First-principles data

Within PET-MAD-S 1.6 (machine-learned potential), trigonal ScInAg2O4 (space group P-3m1, no. 164) (+1% isotropic strain within the (0001) plane) is found to have a strain energy E_s of 1.900 meV atom⁻¹ and a ⟨σ_∥⟩ (tension positive) of 2.107 GPa.
n = 2 Ruddlesden–Popper Ti2Sr3O7 was studied in DFT-PBE, where its a equals 3.935 Å, its unit-cell edge length c equals 20.47 Å, its mass per unit volume equals 4.931 g/cc, its average nearest-neighbor distance equals 2.126 Å, its shortest O nearest-neighbour distance equals 1.965 Å and its distance from oxygen to the furthest atom in its first coordination sphere equals 2.002 Å. In experiments on it, a = 3.899, c = 20.31 Å (X-ray and neutron powder diffraction).
trigonal SnZnCu2O4 (space group P-3m1, no. 164) (-1.5% isotropic strain within the (0001) plane) was studied in rigid-ion Morse (force field), where its strain energy E_s equals 4.349 meV atom⁻¹ and its ⟨σ_∥⟩ (tension positive) equals -3.631 GPa.
Within DFT-PBEsol, orthorhombic NiPdCoFe (space group Pmmm, no. 47) is found to have a distance from palladium to the furthest atom in its first coordination sphere of 2.573 Å.
Within DFT-PBEsol, tetragonal ZnCs3Cl5 (space group I4/mcm, no. 140) (+1.5% strain along the [100] axis, no transverse cell relaxation) is found to have an average nearest-neighbor distance of 2.788 Å, a shortest Cs nearest-neighbour distance of 3.399 Å and a distance from cesium to the furthest atom in its first coordination sphere of 3.829 Å.
monoclinic InAuI4 (space group C2/m, no. 12) (at a pressure of 4 GPa) was studied in MACE-MPA-0+D3(BJ) (machine-learned potential), where its V/N equals 29.6 A^3/atom.
Within DFT-PBEsol, a 2D sheet of W3Se5S (+0.5% in-plane biaxial strain) (remark: doubtful) is found to have an electron affinity χ of 3.47 eV.
hexagonal SbVP2Cl2 (space group P-6m2, no. 187) was studied in DFT-PBE (remark: doubtful: it includes the strain energy of another functional's geometry), where its formation energy from the elements equals -0.31 eV atom⁻¹.
t-HfO2 (-3.6% biaxial (100) strain at constant perpendicular cell length) was studied in DFT-PBEsol, where its electron effective mass m* equals 0.78 m0.
Ni (space group Fm-3m) was studied in DFT-PBE, where its second-order elastic constant C12 equals 158.7 GPa, its second-order elastic constant C44 equals 129.8 GPa, its largest single-site spin moment (m_max) equals 0.627 μ_B, its isotropic Poisson ratio (VRH) equals 0.295, its polycrystalline P-wave velocity equals 5.996 km/s and its transverse elastic wave velocity in the polycrystal equals 3.235 km/s. Measurements on Ni (Fm-3m) find a C12 of 147 GPa (cubic, single crystal, 298 K), a C44 of 124.2 GPa (single crystal, 300 K), an ordered moment of 0.62 μB (for Ni, neutron scattering), a Poisson's ratio of 0.304 (A1 (fcc)), a longitudinal speed of sound of 5608 m/s, or 5.608 km/s (293 K, unmagnetized, soft) and a transverse speed of sound of 3078 m/s (293 K, unmagnetised, hard).
Within DFT-PBE, rock-salt NbN (remark: doubtful) is found to have an electronic DOS in a window of about ±0.2 eV centered on the Fermi energy of 0.452 states/eV per atom.
Within PBE+rVV10L, monoclinic ZrHfCo4Si4 (space group C2/m, no. 12) (-1.6% isotropic strain within the (001) plane) is found to have an electronic DOS in a window of about ±0.2 eV centered on the Fermi energy of 0.521 states/eV per atom.